{"formula": "Pd2ZnIn2", "sg": "P4/mbm", "case": "(100)-oriented surface, 10.3 Å film", "xc": "DFT (r2SCAN)", "density of states N(E) averaged over approximately EF ± 0.2 eV [states/eV per atom]": 0.416}
{"formula": "TiV3", "sg": "Cmcm", "case": "(001)-oriented surface, 8.4 Å film", "xc": "vdW-DF-C09", "density of states N(E) averaged over approximately EF ± 0.2 eV [states/eV per atom]": 1.559}
{"formula": "MgZr3Pt2PdAl2", "sg": "Amm2", "case": "(110) surface, 6.9 Å film", "xc": "DFT (r2SCAN)", "density of states N(E) averaged over approximately EF ± 0.2 eV [states/eV per atom]": 0.707}
{"formula": "SrRh2B2", "sg": "Fddd", "xc": "DFT (r2SCAN)", "density of states N(E) averaged over approximately EF ± 0.2 eV [states/eV per atom]": 0.181}
{"formula": "Sc3Pt2Al", "sg": "Immm", "xc": "DFT (r2SCAN)", "density of states N(E) averaged over approximately EF ± 0.2 eV [states/eV per atom]": 0.614}
{"formula": "Sc3HfC2S2", "sg": "P3m1", "case": "(11-20)-oriented surface, 6.8 Å film", "xc": "DFT (r2SCAN)", "density of states N(E) averaged over approximately EF ± 0.2 eV [states/eV per atom]": 0.311}
{"formula": "YScPd4Sn2", "sg": "R-3m", "case": "(11-20)-oriented surface, 6.9 Å film", "xc": "DFT-LDA", "density of states N(E) averaged over approximately EF ± 0.2 eV [states/eV per atom]": 0.453}
{"formula": "Ca2In2Bi3", "sg": "C2/m", "xc": "DFT (r2SCAN)", "density of states N(E) averaged over approximately EF ± 0.2 eV [states/eV per atom]": 0.227}
{"formula": "AlB2-type CrB2", "sg": "P6/mmm", "xc": "DFT (r2SCAN)", "density of states N(E) averaged over approximately EF ± 0.2 eV [states/eV per atom]": 0.428, "mean Fermi velocity ⟨vF⟩ [10⁵ m/s]": 3.500, "electron spin polarization in an energy window around EF [%]": 62.17, "maximum spin magnetic moment on a single atom [μB]": 2.018, "measured": "ordered moment 0.5 μB (for Cr, in a cycloidal order, by neutron scattering, on a very thin sample)"}
{"formula": "MoCo2Pt", "case": "(100) slab, about 7 Å thick, with Ir for the outermost Co", "xc": "DFT-LDA", "density of states N(E) averaged over approximately EF ± 0.2 eV [states/eV per atom]": 1.258, "electron spin polarization in an energy window around EF [%]": -13.51, "maximum spin magnetic moment on a single atom [μB]": 0.907}
{"formula": "NiS2", "sg": "Pnnm", "case": "(100)-oriented surface, 4.5 Å film", "xc": "SOGGA", "density of states N(E) averaged over approximately EF ± 0.2 eV [states/eV per atom]": 0.744}
{"formula": "PtNi6Zn2", "sg": "C2/m", "case": "(100)-oriented surface, 11.3 Å film", "xc": "hybrid DFT (HSE06)", "density of states N(E) averaged over approximately EF ± 0.2 eV [states/eV per atom]": 0.242, "electron spin polarization in an energy window around EF [%]": -10.62, "maximum spin magnetic moment on a single atom [μB]": 0.978}
{"formula": "HfZr2Ag", "sg": "P4/mmm", "case": "(110)-oriented surface, 8.9 Å film", "xc": "HSE12s", "density of states N(E) averaged over approximately EF ± 0.2 eV [states/eV per atom]": 0.961}
{"formula": "Ta2VSi2", "sg": "P4/mbm", "case": "(100)-oriented surface, 9.7 Å film", "xc": "N12", "density of states N(E) averaged over approximately EF ± 0.2 eV [states/eV per atom]": 0.771}
{"formula": "SrSc2In3", "sg": "P4/mmm", "case": "(101)-oriented surface, 6.9 Å film", "xc": "hybrid DFT (HSE06)", "density of states N(E) averaged over approximately EF ± 0.2 eV [states/eV per atom]": 0.489}
{"formula": "Ra2AuO3", "case": "(001) slab, about 13 Å thick (on the ordered crystal's own axes)", "xc": "TM", "density of states N(E) averaged over approximately EF ± 0.2 eV [states/eV per atom]": 0.087}
{"formula": "ScHf2N3", "sg": "P-3m1", "case": "(10-10)-oriented surface, 5.5 Å film", "xc": "r2SCAN+SOC", "density of states N(E) averaged over approximately EF ± 0.2 eV [states/eV per atom]": 0.342}
{"formula": "Zr3Pd2In", "sg": "P4/mmm", "xc": "DFT (r2SCAN)", "density of states N(E) averaged over approximately EF ± 0.2 eV [states/eV per atom]": 0.801}
{"formula": "IrRhAl2", "sg": "Fm-3m", "xc": "hybrid DFT (HSE06)", "density of states N(E) averaged over approximately EF ± 0.2 eV [states/eV per atom]": 0.209, "mean Fermi velocity ⟨vF⟩ [10⁵ m/s]": 5.987}
{"formula": "Ag7Al3", "sg": "P-1", "case": "(100)-oriented surface, 7.8 Å film", "xc": "optB88-vdW", "remark": "doubtful", "density of states N(E) averaged over approximately EF ± 0.2 eV [states/eV per atom]": 0.271}
{"formula": "RaCrS2", "sg": "P4/nmm", "case": "(001)-oriented surface, 9.1 Å film", "xc": "DFT (r2SCAN)", "density of states N(E) averaged over approximately EF ± 0.2 eV [states/eV per atom]": 0.148, "electron spin polarization in an energy window around EF [%]": 100, "maximum spin magnetic moment on a single atom [μB]": 3.489}
{"formula": "Rh3Cu4", "sg": "I4/mmm", "case": "(110)-oriented surface, 7.5 Å film", "xc": "DFT-LDA", "density of states N(E) averaged over approximately EF ± 0.2 eV [states/eV per atom]": 1.336}
{"formula": "V6Au", "case": "(10-10) slab, about 10 Å thick ({541} on the underlying cubic axes)", "xc": "hybrid DFT (HSE06)", "density of states N(E) averaged over approximately EF ± 0.2 eV [states/eV per atom]": 0.699}
{"formula": "Zr4CuGa", "sg": "P4/mcc", "case": "(101)-oriented surface, 8.1 Å film", "xc": "DFT (PBEsol)", "density of states N(E) averaged over approximately EF ± 0.2 eV [states/eV per atom]": 1.082}